crystal; space group; system; theory; remark; result; experimental value
layered perovskite RuSr2O4; I4/mmm, No. 139; -; r2SCAN; the magnetic order is undecided; "largest atomic moment 1.09 μB; magnetisation 0.24 T; size of the spin polarisation at Fermi level 99 %; lead of parallel spins over the best other order 2 meV per magnetic atom"; -
InO2H; Pmn21, No. 31; -; r2SCAN+rVV10; -; "shear modulus 68 GPa; Young's modulus 176 GPa"; -
Mn3Si2Se6; P-31c; -; r2SCAN; -; "density 4.67 g/cm³; energy above competing phases 9 meV/atom; cohesive energy 3.83 eV/atom"; -
Hf3CoN (hafnium cobalt nitride); Cmcm, No. 63; -; r2SCAN; -; volume 15.4 Å³/atom; -
Ca2Cs2TeO6; R-3, No. 148; -; diffusion Monte Carlo on cohesion (with LDA's fixed nodes, against r2SCAN); -; correction by diffusion Monte Carlo to the cohesive energy -0.16 eV per atom; -
Na2MgBr4 (sodium magnesium bromide); Cmmm, No. 65; wavelength: 589; HSE06 with independent particles, at long wavelengths; -; "long-wave refractive index by independent particles on HSE06's bands 1.69; long-wave birefringence by independent particles on HSE06's bands 0.015"; -
ScSe5 (scandium selenide); P21/c, No. 14; -; r2SCAN; -; energy of formation -0.70 eV/atom; -
Ti-Ir compound Ti4Ir3; I4/mmm, No. 139; -; r2SCAN; -; bulk modulus 213 GPa; -
zincblende MgSe; -; -; r2SCAN+rVV10; -; energy of formation -1.45 eV/atom; MgSe (phase not stated): formation enthalpy = -272.9 kJ/mol
Ti-Fe-Al compound TiFe6Al6; Immm, No. 71; -; r2SCAN; -; "density 5.19 g/cm³; energy above competing phases -1 meV/atom; cohesive energy 4.47 eV/atom; states at Fermi level 0.36 per eV per atom"; -
VRb2OF5; Imm2, No. 44; -; r2SCAN+U; -; "density 2.74 g/cm³; energy above competing phases 51 meV/atom"; -
Zr-Ta-Al compound Zr4TaAl3; I4/mcm, No. 140; (001) face; r2SCAN; -; work function 3.87 eV; -
norbergite (Mg3SiO4F2); -; -; r2SCAN+rVV10; -; bulk modulus 125 GPa; -
Y-Co-Ga compound Y3Co3Ga8; Immm, No. 71; -; r2SCAN; -; energy of formation -0.51 eV/atom; -
Ta5N6 (tantalum nitride); P63/mcm, No. 193; -; the RPA on the bulk modulus (on r2SCAN's orbitals); -; bulk modulus by the RPA 312 GPa; bulk modulus = 287 GPa (powder, synchrotron XRD in a diamond anvil cell to 41 GPa)
La5Si3 (lanthanum silicide); P63/mcm, No. 193; -; r2SCAN; -; "density 5.36 g/cm³; energy above competing phases 30 meV/atom; cohesive energy 4.86 eV/atom; states at Fermi level 0.69 per eV per atom"; La5Si3 (I4/mcm): density = 5.828 g/cm³ (X-ray)
BaMg2RhH8 (barium magnesium rhodium hydride); P42/mmc, No. 131; -; r2SCAN; -; net moment 0.00 μB/atom; -
Li2BF5; I41/amd, No. 141; -; r2SCAN+rVV10; -; "density 2.55 g/cm³; energy above competing phases 32 meV/atom; cohesive energy 4.92 eV/atom"; -
Dy4NiZn; F-43m; -; r2SCAN; -; volume 23.9 Å³/atom; -
ternary skutterudite Ge3Ir2S3; R-3, No. 148; -; r2SCAN+rVV10; -; bulk modulus 139 GPa; -
Ta2VO6; P42/mnm; -; r2SCAN+DMFT at 600 K; -; share of one kind of magnetic ion in the states at the poorer edge of the gap by DMFT 7 %; -
Ti-Nb-Mo compound Ti2NbMo2; R-3m, No. 166; -; r2SCAN; the magnetic order is undecided; net moment 0.06 μB/atom; -
Nb-Pd-Pt compound Nb6PdPt; Pm-3, No. 200; -; PBEsol; -; net moment 0.00 μB/atom; -
Sb2Se5; Fdd2, No. 43; -; diffusion Monte Carlo on cohesion (with LDA's fixed nodes, against r2SCAN+rVV10); -; correction by diffusion Monte Carlo to the cohesive energy -0.19 eV per atom; -